Simulation summary

According to HSE06@PBE, a sheet of Bi<sub>2</sub>PbSe<sub>4</sub> (in-plane uniaxial ε = +3%, ⊥ shortest lattice translation, other dimensions kept constant) has a computed band gap E<sub>g</sub> of 1.2 eV.
At the DFT (LDA) level, trigonal Se (space group P3221) (-0.75% uniaxial strain along [11-20]) (remark: doubtful: it relaxed to a cell whose proportions differ from the given one's by over 8%) shows a volume per atom of 23 Å³ per atom. When unstrained Se (P3121) is measured, the volume is 27.26 Å³/atom (diffraction).
According to rigid-ion Morse (force field), GeTiO<sub>4</sub> (space group P312, trigonal) ((0001) in-plane biaxial strain of -0.5%) (remark: doubtful) has a strain energy E<sub>s</sub> of 0.585 meV per atom and an average in-plane stress (σ<sub>xx</sub> + σ<sub>yy</sub>)/2 (tensile > 0) of -0.853 GPa.
At the DFT-PBE level, Sn<sub>4</sub>CsAs<sub>3</sub> (space group P4/mmm, tetragonal) (remark: doubtful) shows a c-axis lattice parameter of 11.03 Å.
According to PBE+D3, PbSiP<sub>2</sub> (space group P3m1, trigonal) (remark: doubtful: the gap is so narrow that the bands may be inverted) has a CBM effective mass of 0.33 m0.
At the DFT-r2SCAN level, fcc platinum shows a volume per atom of 15 Å³ per atom. Measurements on it find a volume of 15.09 Å³/atom (diffraction).
At the DFT-PBEsol level, GeSi<sub>3</sub>O<sub>8</sub> (space group Cmmm, orthorhombic) ((001) in-plane biaxial strain of -0.8%) shows a directional harmonic mean hole mass ⟨1/m<sub>h</sub>*⟩⁻¹ of 1.210 m0, a strain energy E<sub>s</sub> of 1.879 meV per atom and an average in-plane stress (σ<sub>xx</sub> + σ<sub>yy</sub>)/2 (tensile > 0) of -4.095 GPa.
At the DFT-r2SCAN level, V<sub>2</sub>O<sub>5</sub> (divanadium pentoxide) (space group I4/mmm, tetragonal) (remark: doubtful: it includes the strain energy of another functional's geometry) shows a formation energy per atom of -2.2 eV/atom. As measured, V2O5 (orthorhombic, Pmmn) has a formation enthalpy of -1551 kJ/mol, or -2.296 eV/atom (298 K).
According to DFT-PBE, GaAlN2 (space group P3m1) (-1% biaxial strain in the (0001) plane) has a directional harmonic mean hole mass ⟨1/m<sub>h</sub>*⟩⁻¹ of 0.694 m0, a strain energy E<sub>s</sub> of 3.137 meV per atom and an average in-plane stress (σ<sub>xx</sub> + σ<sub>yy</sub>)/2 (tensile > 0) of -4.426 GPa.
According to PET-OMat-S (machine-learned potential), Co<sub>2</sub>NiNb (space group P4/mmm, tetragonal) has a compression modulus of 204 GPa.
According to PET-OMat-S (machine-learned potential), NaKH<sub>2</sub> (space group P4/mmm, tetragonal) (+4.5% shear, axes [110] and [001]) (remark: without LO-TO splitting) has a top zone-centre optical mode of 796 cm-1.
At the DFT-PBEsol level, Al<sub>2</sub>YLaO<sub>6</sub> (space group I-42m, tetragonal) (uniaxial [001] strain of +0.5%) shows a computed band gap E<sub>g</sub> of 3.6 eV.